compound  symmetry  system  functional  remark  result  experiment
HfS  F-43m  -  DFT (r2SCAN)  -  enthalpy of formation -0.9 eV/atom  -
AgBC4N4  #215  -  r2SCAN+D3(BJ)-ATM  without LO-TO splitting  highest optical phonon frequency at Γ 2325 cm⁻¹  -
VWN  #74  -  DFT-PBEsol  -  vL (polycrystal) 6.324 km/s; aggregate shear-wave velocity VS 3.534 km/s; θD from elastic constants 525.4 K  -
Pb3Hf2TiO9  P3m1  -  DFT-PBEsol  -  stiffness matrix element C13 84.19 GPa; stiffness matrix element C33 209.4 GPa; stiffness matrix element C44 20.58 GPa; Poisson's ratio (Voigt–Reuss–Hill average) 0.370; vL (polycrystal) 4.488 km/s; aggregate shear-wave velocity VS 2.036 km/s  -
NbIr2Ga  #139  -  MACE-MPA-0 (machine-learned potential)  -  stiffness matrix element C44 89.03 GPa; Poisson's ratio (Voigt–Reuss–Hill average) 0.325; vL (polycrystal) 5.022 km/s; aggregate shear-wave velocity VS 2.560 km/s; θD from elastic constants 344.4 K  -
ZrZn2Ge  #139  -  rev-vdW-DF2  -  mean atomic volume 17 Å³ per atom  -
orthorhombic tridymite (SiO2)  C2221  +0.5% biaxial strain in the (001) plane  non-SCC DFTB (tight binding)  -  mean atomic volume 14 Å³ per atom  unstrained SiO2 (C2221): volume 15.08 Å³/atom (diffraction)
VS  #62  -  hybrid DFT (HSE06)  -  theoretical bandgap 0.0 eV  -
Ac4N2O2BrCl  #21  -  SevenNet-0 (machine-learned potential)  -  mean atomic volume 25 Å³ per atom  -
MgZrPdAg  #216  -  HISS+SOC  -  mean atomic volume 18 Å³ per atom  -
HfTiNbPd  Cmm2  -  hybrid DFT (HSE06)  -  theoretical bandgap 0.0 eV  -
SrPt3In2  #191  -  rev-vdW-DF2  -  mean atomic volume 21 Å³ per atom  -
half-Heusler ErPtBi  -  -  WC  -  electronic DOS in a window of about ±0.2 eV centered on the Fermi energy 6.061 states/eV per atom; mean Fermi speed 0.379 10⁵ m/s; spin polarization ratio near the Fermi energy -94.40 %; maximum atom-resolved spin moment 2.568 μB  -
Cd3GeI8  #166  -  TPSS  doubtful: it includes the strain energy of another functional's geometry  GeI2–CdI2 mixing energy (R-3m endmembers as reference) 3.532 meV/atom  -
HgGaAlS3Se  P1  -  MVS  -  theoretical direct gap Eg,dir 2.794 eV  -
NiB  #63  -1.5% uniaxial strain along [010]  DFT-PBEsol  -  wavenumber of the lowest-lying optical phonon at the Brillouin zone centre (negative if imaginary) 212.8 cm⁻¹  -
ZrRhPdPt  Pmmm  -  BEEF-vdW  without LO-TO splitting  highest optical phonon frequency at Γ 194 cm⁻¹  -
LaAgSeS  P3m1  -  DFT-PBEsol  -  reciprocal of the direction-averaged inverse hole effective mass 0.538 m0; shear modulus (VRH average) 15.01 GPa; Young's modulus (Voigt–Reuss–Hill average) 41.57 GPa; stiffness matrix element C11 100.6 GPa; stiffness matrix element C12 42.12 GPa  -
Hf2SnSe6  #164  -  HSE06+D3(BJ)  -  theoretical bandgap 0.9 eV  -
Ba2AlBiO6  #225  -  SCAN  doubtful: it includes the strain energy of another functional's geometry  enthalpy of formation -2.5 eV/atom  -
V3Ag4  #191  -  DFT (LDA)  -  electronic DOS in a window of about ±0.2 eV centered on the Fermi energy 0.663 states/eV per atom  -
Sr2CuAl  #160  -  HISS  -  theoretical bandgap 0.0 eV  -
InAlCl6  #5  +1% biaxial strain in the (001) plane  PET-MAD-S 1.6+D3(BJ) (machine-learned potential)  -  energy relative to the unstrained structure 1.191 meV/atom; average in-plane stress (tensile positive) 0.775 GPa  -
CoNi2Ga3  P4/mmm  at 8 GPa  AM05  -  theoretical bandgap 0.0 eV  -